- HfIrSn₄ [P4/nbm]: r2SCAN volume 22.0 A^3/atom
- NaSrPt [Pnma]: PBEsol volume 25.1 A^3/atom
- BrF₃ [P2₁2₁2₁]: r2SCAN+rVV10 volume 15.2 A^3/atom; vs experimental value: BrF3 (Cmc21): volume = 16.07 Å³/atom (diffraction)
- KSn₂F₅ [P-1]: r2SCAN+rVV10 volume 18.1 A^3/atom
- Na₂(OH)Br [P2₁/m]: r2SCAN+rVV10 volume 16.2 A^3/atom
- ScZr₂Se₄ [Cmmm]: r2SCAN volume 22.6 A^3/atom
- ZnNbCl7 [P1]: r2SCAN+D4 volume 25.9 A^3/atom
- Ba₃Ag₂Ge₂Te [R-3m]: PBEsol volume 30.8 A^3/atom
- Na₂Ca(SO₄)₂ [C2/c]: r2SCAN volume 12.6 A^3/atom; vs experimental value: volume = 12.88 Å³/atom (diffraction)
- Li₂MgTiO₄ [I-4]: r2SCAN volume 11.3 A^3/atom
- K2Ga6Se7 [P-6]: r2SCAN+rVV10 volume 28.4 A^3/atom
- Sb₂Se₂S [P2₁/m]: r2SCAN volume 28.1 A^3/atom
- Cu2ZnGeS4 [Pc]: r2SCAN+rVV10 volume 18.3 A^3/atom
- LuNbC₂ [R-3m]: r2SCAN volume 12.5 A^3/atom
- beta-In₂Se₃: r2SCAN+rVV10 volume 25.4 A^3/atom; vs experimental value: volume = 27.85 Å³/atom (diffraction)
- Li₂GeSe₃ [Cmc2₁]: HSE06 volume 23.9 A^3/atom
- ZrRuSb [P6₃mc]: r2SCAN volume 19.7 A^3/atom
- Mg₂VN₃ [Cc]: r2SCAN volume 12.1 A^3/atom
- LiTlSe [P4/nmm]: r2SCAN volume 24.4 A^3/atom
- KMg₂Zn₂P₃ [R-3m]: PBEsol volume 21.1 A^3/atom
- CaBi2Te4 [R-3m]: optB86b-vdW volume 34.3 A^3/atom
- Li₇BiO₆ [R3]: r2SCAN volume 9.8 A^3/atom
- ferroelectric KH₂AsO₄: r2SCAN volume 13.1 A^3/atom
- B1 LiCl: r2SCAN volume 16.7 A^3/atom; vs experimental value: volume = 17.00 Å³/atom (diffraction)